* CdGaTaO5 (C2/c, monoclinic): r²SCAN effective mass of electrons 0.43 m₀
* La5Ga3 (C2/m, monoclinic): r²SCAN volume 30.6 Å3/atom; vs observed: La5Ga3 (P4/ncc): volume 30.02 Å³/atom (diffraction)
* Dy2AlGe2 (P4/mbm, tetragonal): r²SCAN second-order elastic constant C11 131 GPa, second-order elastic constant C12 57.0 GPa, second-order elastic constant C13 64.4 GPa, second-order elastic constant C33 158 GPa, second-order elastic constant C44 86.9 GPa, second-order elastic constant C66 47.0 GPa
* K2MoBr5Cl (C2, monoclinic): r2SCAN+U+rVV10 Cl quadrupolar coupling magnitude 20.2 MHz, highest pure quadrupole resonance frequency of chlorine 10.8 MHz
* CeAsOSe2 (P21/m, monoclinic): r²SCAN Bader volume averaged over Ce sites 18.2 Å³, Bader volume averaged over As sites 21.0 Å³, Bader volume averaged over O sites 12.2 Å³, Bader volume averaged over Se sites 29.9 Å³
* Cm2GeCl2 (P-3m1, trigonal): r2SCAN+rVV10 shifted to the HSE06 gap calculated absorption onset energy minus bandgap 0.24 eV, photon energy at which the direct absorption coefficient reaches 10 μm⁻¹ 0.92 eV, absorption coefficient at 589 nm from direct transitions 20 per μm, ideal PCE at 0.5 μm absorber thickness (direct transitions only) 13.2 %
* CaPt4Sn12 (Im-3, cubic): r²SCAN DOS at EF with SOC 0.48 per eV per atom
* Sr2PdO4 (I4/mmm): r²SCAN Sr 4d projected DOS at the Fermi level (states/eV per Sr atom) 0.036, Pd 4d projected DOS at the Fermi level (states/eV per Pd atom) 0.98, O 2p projected DOS at the Fermi level (states/eV per O atom) 0.37
* NiSn2Te2F2 (P-4m2, tetragonal): r²SCAN minimum nickel–tellurium bond distance d_min 2.48 Å, minimum tin–fluorine bond distance d_min 2.51 Å
* ScPSe3S (P-1, triclinic): r2SCAN+rVV10 second-order elastic constant C11 81.0 GPa, second-order elastic constant C12 7.2 GPa, second-order elastic constant C13 11.5 GPa, second-order elastic constant C22 59.3 GPa, second-order elastic constant C23 6.8 GPa, second-order elastic constant C33 25.0 GPa
* LaAsP (P21/c, monoclinic): r²SCAN average La Bader charge 1.66 e, average As Bader charge -0.53 e, average P Bader charge -1.13 e
* LaMn2GeP (I4mm, tetragonal): r²SCAN second-order elastic constant C11 167 GPa, second-order elastic constant C12 37.8 GPa, second-order elastic constant C13 45.4 GPa, second-order elastic constant C33 94.1 GPa, second-order elastic constant C44 59.4 GPa, second-order elastic constant C66 65.6 GPa
* SrRh6SbAs3 (P-6m2): r²SCAN mean imaginary part of the interband dielectric function from 800 to 2500 nm 32
* Ti6Nb3Au (P21/m, monoclinic): r²SCAN Ti 3d projected DOS at the Fermi level (states/eV per Ti atom) 1.05, Nb 4d projected DOS at the Fermi level (states/eV per Nb atom) 0.88, Au 5d projected DOS at the Fermi level (states/eV per Au atom) 0.15
* V5GaSn2 (I4/mcm, tetragonal): r²SCAN average V Bader charge 0.64 e, average Ga Bader charge -0.92 e, average Sn Bader charge -1.13 e
* PuOs2 (Fd-3m, cubic): r²SCAN average Pu Bader charge 1.32 e, average Os Bader charge -0.66 e